According to LDA, Se substituting for I in KI (space group Immm) (under -2.25% of biaxial strain in the (110) plane, 1 in 16) has a theoretical widest gap near the Fermi level of 3.305 eV and a theoretical gap between filled and empty levels of 0.000 eV. In the lab, undoped KI (rocksalt, Fm-3m) shows a band gap of 6.0 eV. According to PBE+D3(BJ), HfSnSSe3 (space group P3m1) has a theoretical widest gap near the Fermi level of 0.234 eV and a theoretical gap between filled and empty levels of 0.234 eV. At the revTPSS level, a Sb-on-As substitution in omeiite (OsAs2) (space group Pnnm) (1 in every 16 substituted) shows a theoretical widest gap near the Fermi level of 0.605 eV and a theoretical gap between filled and empty levels of 0.605 eV. Experiment gives OsAs2 (Pnnm) an optical gap of 0.9 eV (at 300 K, by optical reflection, on a polycrystal). According to HSE06@PBE, a neutral N-site vacancy (next to 1 Si) in rhombohedral Zr3Si3N8 (space group R3) (cell size N_atoms = 28) has a theoretical widest gap near the Fermi level of 1.703 eV, a theoretical gap between filled and empty levels of 1.075 eV, a net spin moment of the cell of 1 μB and a largest spin moment on one atom of 0.202 μB. At the r²SCAN level, rhombohedral InGaO3 (space group R3c) shows a theoretical widest gap near the Fermi level of 2.386 eV and a theoretical gap between filled and empty levels of 2.386 eV. As measured, InGaO3 (β-Ga2O3 type, C2/m) has a band gap of 3.3 eV (approximate). According to HSE06@PBE, a Cd-on-Zn substitution in zinc-blende ZnS (space group F-43m) (1 in every 16 substituted) has a theoretical widest gap near the Fermi level of 3.184 eV and a theoretical gap between filled and empty levels of 3.184 eV. Measurements on ZnS (sphalerite, F-43m) find a band gap of 3.8 eV (p-type). According to PBE0, a C-on-N substitution (site 2 of 6) in trigonal GaAl2N3 (space group P3m1) (4.17% C doping) has a theoretical widest gap near the Fermi level of 3.256 eV and a theoretical gap between filled and empty levels of 0.000 eV. Experimentally, GaAl2N3 (alloy, P63mc) has a band gap of 4.87 eV (film, optical transmittance and reflectance). At the HSE06+D3(BJ) level, a neutral Mg-site vacancy (site 2 of 2) in rhombohedral Mg2CdZn3O6 (space group R3) (cell size N_atoms = 24) shows a theoretical widest gap near the Fermi level of 1.594 eV, a theoretical gap between filled and empty levels of 0.056 eV, a net spin moment of the cell of 2 μB and a largest spin moment on one atom of 0.407 μB.